r2SCAN+D3(BJ) gives CTe2 (carbon ditelluride) [Cmce, orthorhombic] (at 3 GPa) a unit cell dimension a of 6.164 Å, a b-axis lattice constant of 5.885 Å, a lattice constant c of 8.835 Å, a calculated density of 5.537 g/cm^3, a mean distance to the closest neighbouring atom of 1.913 Å and a mean first-shell distance at the Te site of 1.913 Å.
optB88-vdW gives Y2NiZnO6 [R-3, rhombohedral] a theoretical band gap of 1.38 eV.
r2SCAN meta-GGA predicts that YSe2 (yttrium diselenide) [C2/m, monoclinic] (lattice fixed to that of ScSe2) has a mean distance to the closest neighbouring atom of 2.650 Å and an average distance from the Y site to its 6 nearest neighbors of 2.825 Å.
PBEsol+DMFT gives NbMoPt6 [P4/mmm] (-1.5% biaxial strain in the (001) plane) a largest long-lived d-shell local moment in the paramagnetic state of 1.177 μ_B, a maximum short-time (τ = 0) d-shell moment of 2.120 μ_B and a mass enhancement m*/m of 1.490.
DFT (PBEsol) predicts that Co3CuNi4 [P4/mmm] has a net magnetic moment μ of 0.91 μB per atom.
r2SCAN+rVV10 gives 4H-SnS2 [P63mc] (at 8 GPa) a volume per atom of 19.9 Å³/atom.
BEEF-vdW predicts that FeAlO4 [P2_1/c, monoclinic] (lattice fixed to that of RuAlO4) has an electronic density of states near the Fermi level (within about 0.4 eV) of 0.319 states/eV per atom, a spin polarization ratio near the Fermi energy of -54.52 % and a maximum local spin moment of 2.161 μ_B.
r2SCAN meta-GGA gives TiRuSi [Pnma, orthorhombic] (+1% [010] uniaxial strain) a theoretical band gap of 0.00 eV.
r2SCAN meta-GGA gives TiSi [Cmmm] a transverse acoustic velocity v_T in polycrystalline form of 3.468 km/s and a Debye characteristic temperature from elastic data of 475.5 K.
PET-OMat-S (machine-learned potential) gives Ge6O [P-31m] (remark: without LO-TO splitting) a maximum zone-center phonon frequency (no LO-TO splitting) of 160 cm⁻¹.
SevenNet-0 (machine-learned potential) predicts that RbLiCuSe2 [I-4m2, tetragonal] has a ΔH_f of -0.80 eV per atom.
DFT-LDA gives W3Co3Al2 [R32, rhombohedral] an electronic density of states near the Fermi level (within about 0.2 eV) of 0.853 states/eV per atom.
r2SCAN+D4 predicts that Sb3Se4 [R-3m, rhombohedral] has an electronic density of states near the Fermi level (within about 0.2 eV) of 0.406 states/eV per atom.
DFT-LDA predicts that Pd2Sn3 [P-3m1, trigonal] (lattice fixed to that of Pd2In3) has an electronic density of states near the Fermi level (within about 0.2 eV) of 0.448 states/eV per atom.
GFN1-xTB (tight binding) predicts that NbW2MoS8 [Pmm2, orthorhombic] has a lowest ω_opt(Γ) (< 0 if imaginary) of 19.75 cm⁻¹.
rSCAN gives hcp copper an electronic density of states near the Fermi level (within about 0.2 eV) of 0.303 states/eV per atom and a mean magnitude of the group velocity on the Fermi surface of 10.32 10⁵ m/s.
PBEsol+SOC gives CrAsSiO [Pmmn] (spins up-down-up-down) a maximum local spin moment of 3.317 μ_B, a maximum magnitude of the site-projected orbital moment of 0.018 μ_B and an energy relative to the ferromagnetically initialized state of -129.2 meV per Cr atom.
HSE06 hybrid DFT predicts that NaAu2As [Cmcm, orthorhombic] has a theoretical band gap of 0.31 eV.
Measurements on C10H4N2S2 (P21/c) find a volume of 12.86 Å³/atom (293 K, diffraction). r2SCAN+rVV10 gives C10H4N2S2 [P21/c] a volume per atom of 12.1 Å³/atom.
OFR2 gives ZnTiF6 [P-31c] (remark: doubtful) an orientationally averaged effective hole mass (harmonic average) of 3.560 mₑ.
DFT (PBEsol) predicts that PdAuSb2 [P-3m1] (at 2 GPa) has an electronic density of states near the Fermi level (within about 0.2 eV) of 0.411 states/eV per atom and a mean magnitude of the group velocity on the Fermi surface of 7.667 10⁵ m/s.
DFT (PBEsol) predicts that V3Nb3Ge2Si [P-62m, hexagonal] (at 20 GPa) has a volume per atom of 13.6 Å³/atom.
MACE-MPA-0 (machine-learned potential) gives Ba3IrO5 [Immm, orthorhombic] a volume per atom of 17.3 Å³/atom.
DFT-LDA predicts that an ultrathin sheet of PbFI (in-plane uniaxial ε = +2%, ⊥ shortest lattice translation, other dimensions kept constant) has an ionization energy of 6.69 eV.